DFT results

formula & space group & case & method & remark & calculated band gap [eV] & experiment \\
\hline
SrCaCl$_{4}$ & P4/mmm, tetragonal & - & mBEEF & - & 5.87 & - \\
Sn4SSeTe2 & R3m & +1.2% biaxial strain in the (11-20) plane & revPBE0 & - & 1.01 & - \\
Pd$_{2}$AuZn$_{3}$ & P4/mmm, tetragonal & biaxial ε$_{∥}$ = +1.5%, (001) plane & revTPSS & - & 0.00 & - \\
RbNaBr$_{2}$ & R$\bar{3}$m, rhombohedral & - & evGW0@r2SCAN & - & 7.22 & - \\
MgZnO$_{2}$ & I4$_{1}$/amd, tetragonal & uniaxial ε_[001] = -2.4%, ε$_{⊥}$ = 0 & WC & - & 2.16 & Mg0.5Zn0.5O (alloy): band gap = 4.5 eV (film) \\
TiAuZn & P6$_{3}$/mmc, hexagonal & - & WC & - & 0.00 & - \\
Mg$_{4}$ZnS$_{5}$ & I$\bar{4}$m2, tetragonal & constrained to the Mg$_{4}$ZnSe$_{5}$ lattice & mBJ & - & 3.95 & - \\
cubic cesium hexabromohafnate & - & Fm-3m starting geometry & HSE06 & - & 4.39 & - \\
ZrNbC & P-62m & on the lattice of ZrWC & HSE12+SOC & - & 0.00 & - \\
AgHg$_{2}$GaSe$_{3}$S & Cm, monoclinic & - & evGW@r2SCAN & - & 0.48 & - \\
CsRbTeF$_{6}$ & P3, trigonal & biaxial ε$_{∥}$ = +0.5%, (0001) plane & r2SCAN & - & 5.29 & - \\
InGaSe2I2 & P1 & - & DD-RSH-CAM & - & 2.51 & - \\
V4CuGa & Cmmm & - & AM05 & - & 0.00 & - \\
Ga2Al3P2As3 & R3m & on the lattice of In2Al3P2As3 & rSCAN & - & 1.20 & - \\
Cr$_{2}$Mn$_{3}$Al & P4/mmm, tetragonal & biaxial ε$_{∥}$ = +3%, (001) plane & HSEsol & - & 0.00 & - \\
ZrInSn & Cmcm, orthorhombic & - & PBEsol & - & 0.00 & - \\
Sr$_{4}$Al$_{6}$O$_{12}$Te & I$\bar{4}$3m, cubic & - & LC-ωPBE & - & 8.67 & - \\
HfTiMo$_{6}$ & Cmmm, orthorhombic & - & PBEsol & - & 0.00 & - \\
zinc-blende CdS & F-43m & -1% biaxial strain in the (110) plane & HSE06 & - & 1.89 & unstrained CdS (zincblende, F-43m): band gap = 2.4 eV (300 K, direct) \\
Mg$_{2}$Hg$_{2}$TeSe$_{3}$ & Cm, monoclinic & - & HSE06 & - & 1.12 & - \\
Rh2PdAuNi4Ge4 & I4mm & +1.6% biaxial strain in the (001) plane & HSEsol & - & 0.00 & - \\
CdZn$_{4}$SeTe$_{4}$ & Imm2, orthorhombic & - & DD-r2SCANH+SOC & - & 1.99 & - \\
tin monotelluride & Pnma, orthorhombic & biaxial ε$_{∥}$ = -1%, (100) plane & rVV10 & doubtful: the gap is so narrow that the bands may be crossed or inverted & 0.08 & unstrained SnTe (rock salt, Fm-3m): band gap = 0.18 eV \\
Ag$_{2}$AuTlTiSe$_{4}$ & P$\bar{4}$2m, tetragonal & - & PBEsol & - & 0.98 & - \\